Computed values

PBEsol gives a phosphorus substitutional on oxygen (P_{O}) (site 3 of 3) in triclinic copper titanate (space group P-1, triclinic) (site fraction 1/18) a total magnetization of the cell of 1 μB and a highest spin magnetic moment among all atomic sites of 0.297 μB. HSE06 predicts that tetragonal iron(III) fluoride (space group I4_1/amd, tetragonal) has a computed largest gap near EF of 4.742 eV, a computed occupied-unoccupied gap of 4.742 eV and a highest spin magnetic moment among all atomic sites of 4.275 μB. In the lab, FeF3 (pyrochlore, Fd-3m) shows an ordered moment of 3.32 μB (for Fe, neutron diffraction). r²SCAN gives tetragonal MnAu3 (space group I4/mmm, tetragonal) an average volume per atom of 16.9 A^3/atom. HSE06 predicts that a phosphorus substitutional on oxygen (P_{O}) in rhombohedral tellurium trioxide (space group R-3c, rhombohedral) (site fraction 1/24) has a computed largest gap near EF of 0.645 eV, a computed occupied-unoccupied gap of 0.502 eV, a total magnetization of the cell of 1 μB and a highest spin magnetic moment among all atomic sites of 0.155 μB. In the lab, undoped TeO3 (R-3c) shows a band gap of 3.1 eV (reanalysis of a published diffuse reflectance spectrum). LDA gives a neutral interstitial fluorine atom (F_{i}) in rhombohedral ordered In0.75Ga0.25As (space group R3m, rhombohedral) (48-atom cell, chemical potentials of the pure elements) (remark: doubtful: it includes the strain energy of another functional's geometry) a defect formation enthalpy ΔHf of -2.59 eV. r²SCAN predicts that tetragonal Mn4Co3Ni (space group I4/mmm, tetragonal) has an average volume per atom of 11.7 A^3/atom. PBEsol gives monoclinic Ca2Al3Se6 (space group C2/m, monoclinic) an average volume per atom of 22.6 A^3/atom. rev-vdW-DF2 gives a neutral tellurium vacancy (V_{Te}) (site 1 of 2) in triclinic Sc6Si2Te3Se (space group P-1, triclinic) (36-atom simulation cell) a density of electronic states g(E) within roughly 0.4 eV on either side of the Fermi level of 0.446 states/eV per atom.